DFT results

Sn2Si5Ge7 in Imm2, no. 44
functional: HSE06@PBE
calculated largest gap near EF: 0.764 eV
calculated highest occupied to lowest unoccupied eigenvalue gap: 0.764 eV

indium aluminum gallium nitride (InAl4GaN6) in Cm, no. 8
functional: PBEsol
bulk modulus K: 186 GPa

Cs2TeSe2 in Cmc21
functional: PBE
harmonic average of the effective mass of holes over crystal directions: 1.615 m₀
energy relative to the composition-weighted average of Cs2Te3 and Cs2Se3 in their Cc forms: -44.95 meV per atom

rock-salt CaS in Fm-3m, P substituting for S, 12.5% P
functional: LDA
M_tot per cell: 0.906 μ_B
largest atomic spin magnetic moment: 0.253 μ_B

MoPt2-type VNi2, (001)-oriented surface, thickness t = 11.3 Å
functional: PBEsol
γ_surf: 3.08 J m⁻²

Na4H3F in P4/mmm, no. 123, (110)-oriented surface, thickness t = 7.1 Å
functional: HSE06@PBE
electron affinity (EA): 0.72 eV

α-PbO2-type GeO2 in Pbcn, (001) surface, 7.3 Å film
functional: PBE
calculated band gap: 2.06 eV
expt.: bulk GeO2 (rutile, P42/mnm): band gap 4.6 eV (single crystal, spectroscopic ellipsometry)

W3S5Se, sheet
functional: HSE06
calculated largest gap near EF: 2.414 eV
calculated highest occupied to lowest unoccupied eigenvalue gap: 2.414 eV

ordered Ge0.2Si0.8C in P3m1, no. 156
functional: HSE06@PBE
calculated largest gap near EF: 2.496 eV
calculated highest occupied to lowest unoccupied eigenvalue gap: 2.496 eV

potassium rubidium sulfide (K5RbS6) in Amm2, no. 38, neutral V_S defect (site 1 of 2), 36-atom supercell, referenced to the pure elements
functional: SevenNet-0+D3(BJ) (machine-learned potential)
ΔEf: 0.95 eV

SnGeSeTe in R3m, no. 160
functional: r2SCAN
effective mass of electrons: 0.24 m₀

ZrO2 in P42/nmc, (100) surface, 8.9 Å film
functional: PBEsol
ionization energy: 5.19 eV

PtAu intermetallic in P4/mmm, no. 123, (101)-oriented surface, thickness t = 3.7 Å
functional: PBE
calculated band gap: 0.00 eV
expt.: bulk Au0.5Pt0.5 (alloy): band gap 0 eV (metallic, no gap)

ordered GeSe0.25S0.75 in Pm, no. 6
functional: rev-vdW-DF2
enthalpy of formation: -0.36 eV/atom

Cu2ClBr in Pmc21, (010) surface, 6.6 Å film
functional: LDA
remark: doubtful: it includes the strain energy of another functional's geometry
γ_surf: 0.14 J m⁻²

Zr2WMoAl12 intermetallic in Pmmm, no. 47
functional: EAM (force field)
remark: doubtful: it relaxed to a cell whose proportions differ from the given one's by over 8%
bulk modulus K: 81 GPa

Li3LaCSe in P3m1, (11-20) surface, 6.1 Å film
functional: PBE
electron affinity (EA): 2.19 eV

CdCl2-type cadmium dibromide
functional: PBE+D3(BJ)
lattice parameter a: 3.998 Å
c: 18.92 Å
expt.: a = 3.95 Å

hafnium pentatelluride in Cmcm, no. 63, 2D slab, 1L
functional: LDA
remark: doubtful
energy of cleavage: 0.21 J m⁻²

InGaNAs in R3m, no. 160, C_N defect, doped with 14.3% carbon
functional: PBE
N(E) within ~0.4 eV of EF: 0.254 states/eV per atom

zirconium nickel zinc germanide (Zr2NiZnGe2) in Immm, no. 71, (010)-oriented surface, thickness t = 3.8 Å
functional: PBEsol
⟨dNN⟩: 2.550 Å
film thickness (nucleus to nucleus): 2.150 Å
minimum atomic pair distance r_min: 2.439 Å

CaF2-type nickel disilicide, (110)-oriented surface, thickness t = 3.8 Å
functional: PBE
E_vac − EF: 4.39 eV
expt.: NiSi2 (Fm-3m): work function 5.03 eV

TiIrO4 in Cmmm, (010) surface, 9.8 Å film
functional: PBE
E_vac − EF: 5.82 eV

scandium aluminum arsenide (ScAlAs2) in R-3m, no. 166
functional: LAK
N(E) within ~0.4 eV of EF: 0.118 states/eV per atom